Calculated properties

Compound  Symmetry  System  Functional  Remark  Result  experiment
HgGeCl₆  -  ultrathin sheet  r2SCAN meta-GGA  -  E_vac − E_CBM 4.87 eV  -
HfFeGe  P31m, No. 157  neutral Ge vacancy (next to 3 Fe and 6 Hf), 27-atom supercell  GGA-PBEsol  doubtful  average outward displacement of the defect's nearest neighbors -0.129 Å; maximum atomic displacement in the host lattice 0.322 Å  -
Hf₃Ru₃As₂P  P3, No. 143  substitutional Pb on the As site (next to 3 Hf and 6 Ru), 1-in-6 replacement  PET-OMat-S (machine-learned potential)  -  energy of substitution 2.47 eV  -
K2ClBr  R-3m  (11-20) surface, 9.2 Å film  GGA-PBE  -  surface energy σ 0.23 J/m²  -
hexagonal GaTe  P63/mmc  sheet, 3 layers  GGA-PBE  -  ionization potential (IP) 4.54 eV  GaTe (C2/m): ionisation energy = 4.95 eV
ScBS₂O  Cc, No. 9  -  GGA-PBE  -  average electron effective mass 1.88 mₑ  -
Cs₃P₂Br₇Cl₂  Cm, No. 8  -  SevenNet-0 (machine-learned potential)  -  transverse elastic wave velocity in the polycrystal 0.906 km/s; Debye characteristic temperature from elastic data 90.50 K  -
ScCu2AlO4  P-3m1  -  DFT-LDA  -  length of lattice vector a 2.997 Å; length of lattice vector c 11.26 Å; density ρ 4.985 g cm⁻³; average nearest-neighbor distance 1.858 Å; minimum nearest-neighbour distance 1.802 Å  -
ditantalum silicide  Ibam, No. 72  substitutional As on the Si site, -1% biaxial strain in the (100) plane, 1/8 doping  r2SCAN meta-GGA  -  energy of substitution 1.00 eV  -
RbMoRuAs₂(100) surface  I4̄m2, No. 119  d_slab = 3.9 Å  GGA-PBEsol  doubtful: it includes the strain energy of another functional's geometry  surface energy σ 1.13 J/m²  -
demicheleite-(Cl) (BiSCl)  Pnma  -  PBE+D3(BJ)  -  length of lattice vector a 7.780 Å; lattice constant b 3.987 Å; length of lattice vector c 9.779 Å  a = 7.751, b = 3.995, c = 9.992 Å (diffraction, on the paper's own axes)
Sn₃Sb₂As  Immm, No. 71  -  DFT-LDA  -  formation energy from the elements 0.00 eV atom⁻¹  -
ZrC  R3m  -  PET-MAD-S 1.6 (machine-learned potential)  -  cell volume per atom 13.5 Å³/atom  ZrC (Fm-3m): volume = 12.98 Å³/atom (298 K, diffraction)
rock-salt ThN  Fm-3m  (001) surface, 12.8 Å film  DFT-LDA  -  E_vac − EF 2.21 eV  ThN (Fm-3m): work function = 3.1 eV
C54 titanium digermanide(001) surface  Fddd, No. 70  d_slab = 8.7 Å  optB88-vdW  -  E_vac − EF 4.11 eV  -
indium nitride  F4̄3m, No. 216  neutral N vacancy, In-rich limit, 32-atom supercell  PET-OMat-S (machine-learned potential)  -  ΔEf 1.02 eV  -
La2HfZrO7  Imma  -  r2SCAN meta-GGA  -  longitudinal wave speed cL in a polycrystal 6.508 km/s; transverse elastic wave velocity in the polycrystal 3.632 km/s; Debye characteristic temperature from elastic data 496.1 K  -
TiMo₃N₂  Imm2, No. 44  -  r2SCAN meta-GGA  -  density of states N(E) averaged over approximately EF ± 0.2 eV 0.349 states/eV per atom  -
CoCu  P6̄m2, No. 187  -  EAM (force field)  -  bulk modulus B0 141 GPa  -
silicon carbide(100) surface  Pmma, No. 51  d_slab = 6.0 Å  r2SCAN meta-GGA  -  density of states N(E) averaged over approximately EF ± 0.2 eV 0.184 states/eV per atom  -
Cr₂O₂BrCl  -  ultrathin sheet  revPBE  -  ionization potential (IP) 5.30 eV  -
InAlO₃  C2/m, No. 12  -  GGA-PBEsol  -  length of lattice vector a 12.84 Å; lattice constant b 3.172 Å; length of lattice vector c 5.924 Å  -
Ta4Co8AlAg3  I4/mmm  -  GGA-PBE  doubtful  density of states N(E) averaged over approximately EF ± 0.4 eV 0.641 states/eV per atom  -
InAlSb2  P3m1  (11-20) surface, 8.9 Å film  PBE0@PBE  -  E_vac − E_CBM 3.34 eV  -